Computed values

Zn₃MgO₄ (R3m), (112̄0) surface, film thickness 8.1 Å by DFT (PBEsol) -> surface energy 1.14 J/m²
Cd₃MgS₄ (Amm2), In substitutional on Cd (In_Cd) (site 2 of 2), 8.33% In doping by DFT (PBE) -> lattice constant a 4.177 Å, lattice constant b 8.331 Å, lattice constant c 11.77 Å, mean distance from the doped site to its 4 nearest neighbours 2.577 Å, change in volume per atom 1.179 %
B1 NaI, Te substitutional on I (Te_I), 25% Te doping by DFT (PBEsol) -> net spin moment of the cell 1 μB, largest spin moment on one atom 0.391 μB
NiCoSi₄ (P4/mmm), (101) surface, film thickness 12.3 Å by DFT (PBE) (remark: doubtful: it includes the strain energy of another functional's geometry) -> surface energy 1.41 J/m²
CdTi (P4/nmm), (100) surface, film thickness 8.6 Å by r2SCAN meta-GGA -> density of states within about 0.2 eV of the Fermi level 0.949 states/eV per atom
AgGa₃Mg₈Li₄ (Pm3̄m) by DFT (PBE) -> calculated band gap 0.00 eV
Ba3ZrTi2O9 (Cmm2), N substituting for O (next to 2 Ti), 1 in 18 by DFT (PBEsol) -> net spin moment of the cell 1 μB, largest spin moment on one atom 0.482 μB
NaAlTe2 (Amm2) by PBE+D3(BJ) -> density of states within about 0.4 eV of the Fermi level 0.356 states/eV per atom
Co₂YLaO₆ (R32) by DFT (PBE) -> formation energy -2.35 eV per atom
AlInSb₂ (P3m1), (112̄0) surface, film thickness 6.7 Å by rSCAN -> ionization energy 5.24 eV
Mg₂K₂SbAs (C2/c), S substitutional on As (S_As), site fraction 1/4 by MACE-MPA-0 (machine-learned potential) -> substitution energy -0.99 eV
Ni₆AsP₂ (P6̄) by DFT (PBEsol) -> calculated band gap 0.00 eV
In3Sn2 (C2/m), (110) surface, 4.6 Å film by DFT (PBE) -> work function 4.22 eV
TlCsI₂ (P3̄m1), (101̄0) surface, film thickness 4.5 Å by HSE06@PBE -> calculated smallest direct gap 3.537 eV
HfNbSeSTe2, As substituting for Se in a sheet, 1 in 6 by DFT (PBEsol) -> density of states within about 0.4 eV of the Fermi level 0.462 states/eV per atom
Ga₃AsSb₂ (Imm2), (100) surface, film thickness 8.6 Å by HSE06 hybrid DFT -> electron affinity 3.70 eV
CoFeAs₂ (Pmn2₁), (010) surface, film thickness 15.6 Å by DFT (PBE) (remark: doubtful) -> work function 4.67 eV
CaSb₂ (P2₁/m), Ga substitutional on Sb (Ga_Sb) (6-fold site), site fraction 1/16 by optB86b-vdW (remark: doubtful: it includes the strain energy of another functional's geometry) -> substitution energy 0.39 eV
MoWSe₄ (P6̄m2), -1.2% biaxial strain in the (0001) plane by HSE03 -> calculated widest gap near the Fermi level 1.146 eV, calculated gap between filled and empty levels 1.146 eV; vs measured: Mo0.5W0.5Se2 (monolayer, P63/mmc): optical gap = 1.57 eV (monolayer, 300 K, photoluminescence)
TaAlO₄ (C2/m) by DFT (PBEsol) -> shortest distance between two atoms 1.809 Å
α-VSr₂O₄, (001) surface, film thickness 6.3 Å by r2SCAN meta-GGA -> surface energy 0.73 J/m²
AlBNSb (P3m1) by DFT (PBEsol) -> density of states within about 0.4 eV of the Fermi level 0.132 states/eV per atom
Ga₅Mo₂ (P4/mbm) by DFT-LDA (remark: doubtful: it includes the strain energy of another functional's geometry) -> formation energy -0.11 eV per atom
β1-ZnPd, (101) surface, film thickness 13.3 Å by DFT-LDA -> density of states within about 0.2 eV of the Fermi level 0.293 states/eV per atom